DFT-LDA gives the (110) face of vanadium nitride VN (space group I41md) (film 7.5 angstroms in thickness) an ionization energy of 3.64 eV. MVS gives RuCl2Br (space group Cc) a density of states within about 0.4 eV of the Fermi energy of 0.691 states/eV per atom. HISS gives the (100) face of Fe-Co-Pd compound Fe4Co3Pd (space group I4/mmm) (film 9.6 angstroms in thickness) a density of states within about 0.2 eV of the Fermi energy of 0.205 states/eV per atom, a near-EF spin polarization of 28.21 % and a largest single-site spin moment (m_max) of 3.430 μB. r²SCAN gives a neutral O interstitial in Ni6Zn2Ge (space group P-62m) (27-atom cell) a density of states within about 0.4 eV of the Fermi energy of 0.781 states/eV per atom. HSEsol gives the (001) face of Hf-Ta-Mo compound HfTa5Mo6 (space group Immm) (film 6.8 angstroms in thickness) a calculated electronic band gap of 0.00 eV. r²SCAN predicts that Si-site Li in niobium palladium silicide NbPdSi (space group Pnma) (25% Li substitution) has a density of states within about 0.4 eV of the Fermi energy of 0.521 states/eV per atom. r²SCAN gives Cd-site Ga in wurtzite CdSe (space group P63mc) (substituted fraction x = 1/18) (remark: doubtful: the k-mesh, or the interpolation on it, may be too coarse) a mean distance between the dopant and its 4 nearest neighbours of 2.534 Å. DFT-LDA gives the (11-20) surface of InAsF6 (space group R-3) (15.2 Å film) an ionization energy of 8.11 eV. SevenNet-l3i5 (machine-learned potential) gives neutral antisite Mn on the Cr sublattice in Cr-Mn-Al compound CrMn2Al (space group P4/mmm) (relative to the pure elements, supercell of 32 atoms) a formation enthalpy of 0.66 eV. HSE12s predicts that the (100) face of Ba-Pt-In compound BaPtIn3 (space group P4/nmm) (film 9.6 angstroms in thickness) has a work function φ of 3.58 eV. r²SCAN gives rock-salt SnTe a compression modulus of 44 GPa. Experiment gives it a bulk modulus of 37.8 GPa (isotropic average of measured elastic constants). PET-OMAD-S (machine-learned potential) gives Na2LiAu3C6 (space group R32) a cell volume per atom of 19.3 Å³ per atom.